First-principles data

* Pt6TaMg (space group P4/mmm, no. 123): r2SCAN density of states within about 0.2 eV of the Fermi level 0.492 states/eV per atom, shear modulus (Hill average) 107.0 GPa, Young's modulus (Hill average) 279.3 GPa, elastic constant C11 349.0 GPa, elastic constant C12 179.6 GPa, elastic constant C13 187.5 GPa
* CdGeO3 (space group R-3c, no. 167): RPA@r2SCAN formation energy -1.6 eV per atom
* ZnIr2Fe (space group P4/mmm, no. 123): MACE-MPA-0 (machine-learned potential) (remark: not the ground state) shear modulus (Hill average) 83.88 GPa, Young's modulus (Hill average) 223.2 GPa, elastic constant C11 373.8 GPa, elastic constant C12 76.90 GPa, elastic constant C13 198.9 GPa, elastic constant C33 278.1 GPa
* TaTe2 (space group R3m, no. 160), pressure: 6 GPa: r2SCAN+D3(BJ) bulk modulus 75 GPa
* Hf3TiSe8 (space group R-3m): BEEF-vdW formation energy -1.3 eV per atom
* TiBaO3 (space group Amm2, no. 38), under +4.5% shear between [010] and [100]: vdW-DF-C09 mean electron effective mass 0.67 electron masses [experiment: TiBaO3 (P4mm): electron mass 6.5 m_e (n-type)]
* Co2Ru3Ni (space group Amm2, no. 38): SevenNet-l3i5 (machine-learned potential) shear modulus (Hill average) 73.41 GPa, Young's modulus (Hill average) 199.5 GPa, Poisson's ratio (Hill average) 0.359, longitudinal speed of sound in a polycrystal 5.628 km/s, transverse speed of sound in a polycrystal 2.639 km/s, elastic Debye temperature 380.1 K
* ZrMgK2Se3S (space group P1, no. 1): HSE06 density 3.769 g/cm³, mean distance to the nearest neighbour 2.788 Å, lattice constant a 7.902 Å, lattice constant b 7.932 Å, lattice constant c 8.782 Å
* KPF6 (space group R-3, no. 148), under +1.8% shear between [0001] and [11-20]: PBEsol hole mass (harmonic mean over directions) 4.823 m_e, energy relative to the unstrained cell 0.109 meV/atom, shear stress 0.127 GPa
* TaBa2O4 (space group I4/mmm, no. 139), -1.6% axial strain in the [001] direction: r2SCAN+rVV10 density of states within about 0.2 eV of the Fermi level 0.280 states/eV per atom, energy relative to the unstrained cell 2.347 meV/atom, uniaxial stress, positive in tension -3.246 GPa
* AgNi (space group Pmma, no. 51): MACE-MPA-0 (machine-learned potential) lowest optical phonon at the zone centre (negative if imaginary) 67.03 cm⁻¹
* Pd8Mo (space group I4/mmm, no. 139), (001) in-plane biaxial strain of +1.5%: HSE06 volume 15 Å³ per atom
* CdCu4Sc (space group F-43m, no. 216): r2SCAN Poisson's ratio (Hill average) 0.292, longitudinal speed of sound in a polycrystal 5.070 km/s, transverse speed of sound in a polycrystal 2.746 km/s, elastic Debye temperature 376.3 K
* α-Li3N, (0001) in-plane biaxial strain of +2%: GW (G₀W₀@PBE) computed smallest direct gap 1.957 eV
* SrCrSi4O10 (space group P4/ncc): HSE06 volume 14 Å³ per atom [experiment: volume 13.50 Å³/atom (diffraction)]
* NiSrCl6 (space group R-3, no. 148): PET-OMAD-S (machine-learned potential) elastic constant C11 36.86 GPa, elastic constant C12 25.19 GPa, elastic constant C13 22.84 GPa, elastic constant C33 51.50 GPa, elastic constant C44 11.82 GPa
* ScHf3C2Te2 (space group P3m1): PET-MAD-S 1.6 (machine-learned potential) volume 18 Å³ per atom
* In3Co2Ag4Au3 (space group P3m1, no. 156): PBEsol net magnetic moment 0.3 μB per atom
* Mn2Mo3 (space group P4/mmm, no. 123): BEEF-vdW density of states within about 0.2 eV of the Fermi level 1.238 states/eV per atom, spin polarisation near the Fermi level 44.29 %, largest spin moment on one atom 1.328 μB
* MoNbF6 (space group Fm-3m, no. 225): PET-OMat-S (machine-learned potential) shear modulus (Hill average) 25.76 GPa, Young's modulus (Hill average) 70.02 GPa, Poisson's ratio (Hill average) 0.359
* anticotunnite Li2O: MN15 computed smallest direct gap 9.339 eV
* CoPtFe5Mn (space group Amm2, no. 38): PBEsol density of states within about 0.2 eV of the Fermi level 0.789 states/eV per atom, spin polarisation near the Fermi level 8.11 %, largest spin moment on one atom 2.860 μB
* ordered Cd0.5Zn0.5Se0.875Te0.125 (space group Pmm2, no. 25), under +1.5% shear between [001] and [100]: N12-SX computed smallest direct gap 1.629 eV
* ordered LiAl0.5Ga0.5Se2 (space group I-4, no. 82): PBEsol hole mass (harmonic mean over directions) 0.490 m_e, shear modulus (Hill average) 16.89 GPa, Young's modulus (Hill average) 44.28 GPa, elastic constant C11 54.74 GPa, elastic constant C12 25.78 GPa
* ReTiAs2 (space group Pmc21, no. 26): PET-OMat-S (machine-learned potential) lowest optical phonon at the zone centre (negative if imaginary) 109.7 cm⁻¹
* wolframite-type GaTaO4 (space group P2/c): evGW0@r2SCAN computed band gap 5.6 eV [experiment: band gap 4.61 eV (powder, diffuse reflectance)]
* Ba4NiSbO8 (space group Cmmm): B3PW91 net magnetic moment 0.1 μB per atom
* GaPd2Zr (space group Fm-3m, no. 225): HSEsol density of states within about 0.2 eV of the Fermi level 0.489 states/eV per atom, mean Fermi velocity 5.354 10⁵ m/s
* AlTlIr4Mn2 (space group P4/mmm, no. 123): rVV10 (remark: not the ground state) volume 15 Å³ per atom
* RhSrBaSi (space group R3m, no. 160): r2SCAN-L (remark: doubtful: it includes the strain energy of another functional's geometry) formation energy -0.5 eV per atom
* C14H30Cl2N4O8 (space group P1), at 4 GPa: r2SCAN+D3(BJ) (remark: doubtful: the cell isn't fully relaxed) computed band gap 5.5 eV
* Pd15Nb2HfSi3 (space group Cmmm, no. 65), [010] axis strained by +1.6%, remaining dimensions unchanged: HSE06 density of states within about 0.4 eV of the Fermi level 0.459 states/eV per atom